{"compound": "PrScO3", "space_group": "Pnma", "method": "HSE06+D3", "ΔHf [eV per atom]": -3.72}
{"compound": "B1 lithium chloride", "method": "hybrid DFT (HSE06)", "ΔHf [eV per atom]": -1.95, "experiment": "formation enthalpy = -408.5 kJ/mol (compiled standard enthalpy)"}
{"compound": "o-Ni4B3", "method": "DFT (r2SCAN)", "ΔHf [eV per atom]": -0.28, "experiment": "formation enthalpy = -179.1 kJ/mol (orthorhombic, 298 K)"}
{"compound": "tetragonal CsPb2Br5", "method": "MS2", "ΔHf [eV per atom]": -1.18}
{"compound": "Cd4P2I3", "space_group": "Pbca", "method": "r2SCAN+rVV10, corrected for spin-orbit coupling", "ΔHf [eV per atom]": -0.43}
{"compound": "rocksalt zirconium nitride", "space_group": "Fm-3m", "method": "PBE+D3", "ΔHf [eV per atom]": -1.89, "experiment": "formation enthalpy = -365.5 kJ/mol (B1)"}
{"compound": "beta-Ti3Au", "space_group": "Pm-3n", "method": "revPBE+D3", "ΔHf [eV per atom]": -0.40}
{"compound": "HgCr2S4", "space_group": "Fd-3m", "method": "HSE06, corrected for spin-orbit coupling", "ΔHf [eV per atom]": -0.87}